Calculated properties

At the HSE06 level, ordered Sn$_{0.5}$Si$_{0.375}$Ge$_{0.125}$ [P3m1] shows a lattice parameter a of 4.260 angstrom, a lattice parameter c of 13.91 angstrom, a D$_{calc}$ of 4.796 g/cm3, an average nearest-neighbor distance of 2.491 angstrom, a minimum first-shell coordination distance d$_{min}$ of Sn of 2.604 angstrom and a longest Sn bond length in the first coordination shell of 2.843 angstrom.

At the r²SCAN level, Cu3Ti-type Cu$_{3}$Sn (-2.4% uniaxial strain along [010]) shows a lattice parameter a of 4.313 angstrom, a b of 5.342 angstrom, a lattice parameter c of 4.853 angstrom, a D$_{calc}$ of 9.188 g/cm3, an average nearest-neighbor distance of 2.600 angstrom and a minimum first-shell coordination distance d$_{min}$ of Cu of 2.574 angstrom. Measurements on Cu3Sn (Pmmn) find a = 4.32, b = 5.49, c = 4.74 Å (diffraction, on the paper's own axes). Measurements on unstrained Cu3Sn (orthorhombic Cu3Ti type, Pmmn) find a density of 8.9 g/cm³.

According to r²SCAN, GaS$_{2}$Se$_{4}$Y$_{3}$ [P1] (+1.2% biaxial strain in the (001) plane) has a lattice parameter a of 6.734 angstrom, a b of 8.849 angstrom, a lattice parameter c of 8.735 angstrom, a D$_{calc}$ of 4.684 g/cm3, an average nearest-neighbor distance of 2.561 angstrom and a minimum first-shell coordination distance d$_{min}$ of Ga of 2.292 angstrom.

At the r²SCAN level, MoO$_{6}$Sr$_{3}$ [P2$_{1}$/c] (at 2 GPa) shows a lattice parameter a of 5.791 angstrom, a b of 6.049 angstrom, a lattice parameter c of 10.12 angstrom, a D$_{calc}$ of 5.196 g/cm3, an average nearest-neighbor distance of 2.084 angstrom and a minimum first-shell coordination distance d$_{min}$ of O of 1.920 angstrom.

According to r²SCAN, Nb2CoAl3 [Cmmm] has a lattice parameter a of 3.802 angstrom, a b of 12.22 angstrom, a lattice parameter c of 3.960 angstrom, a D$_{calc}$ of 5.878 g/cm3 and an average nearest-neighbor distance of 2.727 angstrom.

According to GGA-PBEsol, Cu$_{4}$MnS$_{5}$ [I$\bar{4}$] (-2% biaxial strain in the (001) plane) has a lattice parameter a of 7.954 angstrom, a lattice parameter c of 5.288 angstrom, a D$_{calc}$ of 4.660 g/cm3, an average nearest-neighbor distance of 2.166 angstrom, a minimum first-shell coordination distance d$_{min}$ of S of 2.119 angstrom and a longest S bond length in the first coordination shell of 2.262 angstrom.

According to GGA-PBEsol, FeMnMoZn [F$\bar{4}$3m] has a lattice parameter a of 5.789 angstrom, a D$_{calc}$ of 9.316 g/cm3, an average nearest-neighbor distance of 2.507 angstrom, a minimum first-shell coordination distance d$_{min}$ of Mn of 2.507 angstrom and a longest Mn bond length in the first coordination shell of 2.507 angstrom.

According to r2SCAN+D3(BJ), C$_{5}$H$_{5}$BO$_{4}$ [P2$_{1}$/c] (+1.2% biaxial strain in the (001) plane) has a lattice parameter a of 3.656 angstrom, a b of 14.36 angstrom, a lattice parameter c of 11.13 angstrom, a D$_{calc}$ of 1.601 g/cm3, an average nearest-neighbor distance of 1.142 angstrom and a minimum first-shell coordination distance d$_{min}$ of B of 1.355 angstrom. Experiment gives C5H5BO4 (P21/c) a = 3.66, b = 14.252, c = 11.447 Å (100 K, on the paper's own axes).

According to HSE06, BrI$_{2}$Pt [C2/c] (+2% biaxial strain in the (001) plane) has a lattice parameter a of 7.435 angstrom, a b of 12.39 angstrom, a lattice parameter c of 13.34 angstrom, a D$_{calc}$ of 5.894 g/cm3, an average nearest-neighbor distance of 2.536 angstrom and a minimum first-shell coordination distance d$_{min}$ of I of 2.608 angstrom.

At the r2SCAN+rVV10 level, ordered Ti$_{2}$Mo$_{0.5}$W$_{0.5}$SeTe$_{5}$ [Cm] (-2% uniaxial strain along [010]) shows a lattice parameter a of 13.98 angstrom, a b of 10.69 angstrom, a lattice parameter c of 6.325 angstrom, a D$_{calc}$ of 6.795 g/cm3, an average nearest-neighbor distance of 2.648 angstrom and a minimum first-shell coordination distance d$_{min}$ of Te of 2.724 angstrom.

At the r²SCAN level, AsBi$_{2}$ClSe [I$\bar{4}$m2] (at 1 GPa) shows a lattice parameter a of 4.567 angstrom, a lattice parameter c of 13.15 angstrom, a D$_{calc}$ of 7.356 g/cm3, an average nearest-neighbor distance of 2.986 angstrom, a minimum first-shell coordination distance d$_{min}$ of Se of 3.611 angstrom and a longest Se bond length in the first coordination shell of 4.002 angstrom.

At the GGA-PBEsol level, Ni$_{7}$PdPt$_{4}$ [P$\bar{1}$] shows a lattice parameter a of 5.162 angstrom, a b of 5.763 angstrom, a lattice parameter c of 5.843 angstrom, a D$_{calc}$ of 14.42 g/cm3 and an average nearest-neighbor distance of 2.539 angstrom.

According to r²SCAN, ordered Cd$_{0.375}$Zn$_{0.625}$S$_{0.75}$Se$_{0.25}$ [P3m1] has a lattice parameter a of 3.967 angstrom, a lattice parameter c of 26.34 angstrom, a D$_{calc}$ of 4.692 g/cm3 and an average nearest-neighbor distance of 2.406 angstrom.

According to r²SCAN, CoMnV$_{6}$ [Cmmm] (+0.75% biaxial strain in the (010) plane) has a lattice parameter a of 5.850 angstrom, a b of 17.33 angstrom, a lattice parameter c of 5.850 angstrom, a D$_{calc}$ of 7.048 g/cm3, an average nearest-neighbor distance of 2.512 angstrom and a minimum first-shell coordination distance d$_{min}$ of Co of 2.528 angstrom.

According to r²SCAN, Ag2InF5 [Cmcm] (-1% biaxial strain in the (010) plane) has a lattice parameter a of 4.189 angstrom, a b of 12.70 angstrom, a lattice parameter c of 10.27 angstrom, a D$_{calc}$ of 5.175 g/cm3, an average nearest-neighbor distance of 2.130 angstrom and a minimum first-shell coordination distance d$_{min}$ of F of 2.043 angstrom.

At the r²SCAN level, As$_{4}$In$_{8}$N$_{3}$Sb [P3m1] shows a lattice parameter a of 4.050 angstrom, a lattice parameter c of 27.04 angstrom, a D$_{calc}$ of 5.974 g/cm3 and an average nearest-neighbor distance of 2.390 angstrom.